Within HSE06, Si₃C₂Ge in I4̄m2 ((100) biaxial strain, ε = -3%) is found to have a density of states within about 0.2 eV of the Fermi level of 0.133 states/eV per atom, an energy relative to the unstrained cell of 16.66 meV/atom and a mean in-plane stress, positive in tension of -8.442 GPa.
Within WC, L11-ordered AuCu is found to have a density of states within about 0.2 eV of the Fermi level of 0.298 states/eV per atom, a mean Fermi velocity of 11.45 10⁵ m/s, a Drude plasma energy (mean over directions) of 8.585 eV, a Drude plasma energy (in the basal plane) of 8.650 eV, a Drude plasma energy (along c) of 8.453 eV and a resistivity times mean free path, ρλ (mean over directions) of 8.018 10⁻¹⁶ Ω m².
Within r²SCAN+rVV10, LaAuGa₆ in P4/mmm ((100) biaxial strain, ε = -1%) is found to have a density of states within about 0.2 eV of the Fermi level of 0.242 states/eV per atom.
Na₂Zn₂GeSn in P6̄m2 was studied in r²SCAN (remark: doubtful), where its density of states within about 0.2 eV of the Fermi level equals 0.372 states/eV per atom.
Within rev-vdW-DF2, Zr₃C₂ in R3̄m (same cell size and shape as Ta₃C₂) is found to have a density of states within about 0.2 eV of the Fermi level of 0.430 states/eV per atom.
Within HSE06, CaCuAl in P4/nmm (on the lattice of CaPtAl) is found to have a density of states within about 0.2 eV of the Fermi level of 0.398 states/eV per atom.
Within rSCAN, TaCr₂Mn in F4̄3m ((111) biaxial strain, ε = +2.4%) is found to have a density of states within about 0.2 eV of the Fermi level of 0.502 states/eV per atom and a mean Fermi velocity of 2.359 10⁵ m/s.
Within PBEsol, Ti4TaCo3 in P4/mmm is found to have a density of states within about 0.2 eV of the Fermi level of 1.024 states/eV per atom.
Within HSE06, Ti₄GaN₂S in P6̄m2 (same cell size and shape as Ti₄GaC₂S) is found to have a density of states within about 0.2 eV of the Fermi level of 0.414 states/eV per atom.
γ-TiCu in P4/nmm ([100]–[001] shear strain: +4.5%) was studied in r²SCAN, where its density of states within about 0.2 eV of the Fermi level equals 0.569 states/eV per atom, its mean Fermi velocity equals 3.867 10⁵ m/s, its energy relative to the unstrained cell equals 8.014 meV/atom and its shear stress equals 3.999 GPa.
Within MS-PBEl, Pb₃SiGe₄ in Amm2 is found to have a density of states within about 0.2 eV of the Fermi level of 0.150 states/eV per atom.
Mn₃FeAl₄ in P4/mmm ((110)-plane biaxial strain: +3%, cell clamped out of plane) was studied in v2-sregTM, where its density of states within about 0.2 eV of the Fermi level equals 0.703 states/eV per atom, its spin polarisation near the Fermi level equals -33.44 % and its largest spin moment on one atom equals 2.412 μB.
Within PBEsol+SOC, Y₂LuCrO in P4/mmm (at 15 GPa) is found to have a density of states within about 0.2 eV of the Fermi level of 0.849 states/eV per atom, a largest spin moment on one atom of 3.191 μB and a largest orbital moment on one atom, in size of 0.052 μB.
Within r²SCAN+rVV10, cubic perovskite SrFeO₃ is found to have a density of states within about 0.2 eV of the Fermi level of 0.170 states/eV per atom, a spin polarisation near the Fermi level of 10.94 % and a largest spin moment on one atom of 3.335 μB. Measurements on it find an ordered moment of 2.96 μB (cubic perovskite, single crystal, for Fe, 2 K, single-crystal neutron diffraction).
Within LDA, Pb₇Si in P4̄3m is found to have a density of states within about 0.2 eV of the Fermi level of 0.283 states/eV per atom.
MgTaCo₂ in P4/mmm ((001) biaxial strain, ε = -0.8%) was studied in PBEsol, where its density of states within about 0.2 eV of the Fermi level equals 0.768 states/eV per atom, its mean Fermi velocity equals 2.770 10⁵ m/s, its spin polarisation near the Fermi level equals 11.64 %, its largest spin moment on one atom equals 0.320 μB, its energy relative to the unstrained cell equals 1.684 meV/atom and its mean in-plane stress, positive in tension equals -2.467 GPa.